SrCaZn2Si2 [P-3m1]
functional: DFT (PBEsol)
volume: 21.7 Å³/atom

Y2ZnPd3 [R-3m]
functional: DFT (r2SCAN)
lowest optical phonon at the zone centre (negative if imaginary): 62.00 cm⁻¹

Zn2SnO4 [Imma]
functional: N12
formation energy: -1.43 eV/atom

CaRhZn2 [R3m]
functional: DFT (PBEsol)
volume: 19.8 Å³/atom

wolframite-type InVO4 [P2/c]
functional: DFT (PBEsol)
highest zone-centre vibration of the computed cell: 804.8 cm⁻¹

stannite Cu2HgGeS4, -1.5% uniaxial strain along [110]
functional: DFT (PBEsol)
volume: 19.4 Å³/atom
experiment: unstrained Cu2HgGeS4 (I-42m): volume = 19.84 Å³/atom (diffraction)

Sr2CdI6 [P-31m]
functional: r2SCAN+D3(BJ)
remark: doubtful
mean electron effective mass: 0.48 m_e

ZrFe4Pd [F-43m]
functional: hybrid DFT (HSE06)
net magnetic moment: 1.72 μB/atom

In4BiSb3 [P-43m]
functional: SCAN
remark: doubtful: it includes the strain energy of another functional's geometry
energy of mixing from InSb and InBi in the F-43m structure: 4.163 meV/atom

Zr2Mo2C3 [R-3m]
functional: PET-OMat-S (machine-learned potential)
elastic constant C44: 85.15 GPa
Poisson's ratio (Hill average): 0.296
longitudinal speed of sound in a polycrystal: 6.966 km/s
transverse speed of sound in a polycrystal: 3.749 km/s
elastic Debye temperature: 532.5 K

tetragonal PbTiO3 [P4mm], +1.5% shear strain between [001] and [100]
functional: DFT-LDA
mean electronic relative permittivity: 6.564
long-wavelength refractive index (mean over directions): 2.562
experiment: unstrained PbTiO3 (P4mm): electronic permittivity = 6.25, refractive index = 2.668 (ceramic, at 633 nm, 300 K, ellipsometry)

Pt2NiCuAl2 [R3m], +6.75% shear strain between [1-100] and [11-20]
functional: AM05
calculated band gap: 0.00 eV

rock-salt TaC [Fm-3m], +4.5% uniaxial strain along [110]
functional: HSEsol
density of states within about 0.2 eV of the Fermi level: 0.255 states/eV per atom
mean Fermi velocity: 11.53 10⁵ m/s
uniaxial stress, positive in tension: 22.74 GPa

Rb2PtTe2 [Immm]
functional: DFT (r2SCAN)
static dielectric constant: 9.3

Ga3AlN2As2 [Cm]
functional: DFT (r2SCAN)
density of states within about 0.2 eV of the Fermi level: 0.038 states/eV per atom

AgHg2GaTe4 [I-42m], -2.4% biaxial strain in the (001) plane
functional: BEEF-vdW
volume: 34.8 Å³/atom

Cs5CuSb2 [R-3m]
functional: DFT-LDA
hole mass (harmonic mean over directions): 0.913 m_e

K2AgIrCl6 [P-3m1], +1% uniaxial strain along [1-100], other dimensions held
functional: hybrid DFT (HSE06)
remark: without LO-TO splitting
highest zone-center phonon frequency: 322 cm-1

GaPSiSe [P3m1], on the lattice of GaPSiS
functional: HSE06+D3(BJ)
calculated band gap: 1.13 eV

TaPtSe3Te [Cm]
functional: DFT-LDA
remark: doubtful: the average over energy may be far from the value at the Fermi level itself, and can even change the other way
density of states within about 0.2 eV of the Fermi level: 0.559 states/eV per atom

YGaF6 [Fm-3m]
functional: DFT (r2SCAN)
volume: 16.7 Å³/atom

Pd3In [Pm-3m]
functional: DFT (PBEsol)
elastic constant C44: 77.31 GPa
Poisson's ratio (Hill average): 0.371
longitudinal speed of sound in a polycrystal: 4.549 km/s
transverse speed of sound in a polycrystal: 2.058 km/s
elastic Debye temperature: 276.2 K

HfZrS4 [P2/m], -0.8% biaxial strain in the (001) plane
functional: HSE06+D3(BJ)
calculated band gap: 1.63 eV

HfZrGe2O8 [I-4m2]
functional: hybrid DFT (HSE06)
calculated smallest direct gap: 6.291 eV

Ca4Cu2SbAsBi2 [Cm]
functional: PET-MAD-S 1.6 (machine-learned potential)
formation energy: -0.78 eV/atom

Hf2Sn [I4/mcm]
functional: hybrid DFT (HSE06)
calculated band gap: 0.00 eV

WNbRuNi [Pmmm]
functional: DFT (r2SCAN)
calculated band gap: 0.00 eV

Ca2AuCu3 [Cm]
functional: BEEF-vdW
remark: doubtful: it includes the strain energy of another functional's geometry
formation energy: -0.31 eV/atom

Hf6ZrTiRh4 [I4mm]
functional: LAK
remark: doubtful: it includes the strain energy of another functional's geometry
energy of mixing from Hf3ZrRh2 and Hf3TiRh2 in the P4mm structure: 6.963 meV/atom

In5SnSb3Te [P1], -3.6% uniaxial strain along [010]
functional: GAM
energy relative to the unstrained cell: 6.871 meV/atom
uniaxial stress, positive in tension: -1.525 GPa

Hf2Si3C4Ge [R3m], at 6 GPa
functional: PET-OMat-S (machine-learned potential)
remark: without LO-TO splitting
highest zone-center phonon frequency: 817 cm-1

GeAs2S4 [R-3m]
functional: r2SCAN+rVV10
formation energy: -0.17 eV/atom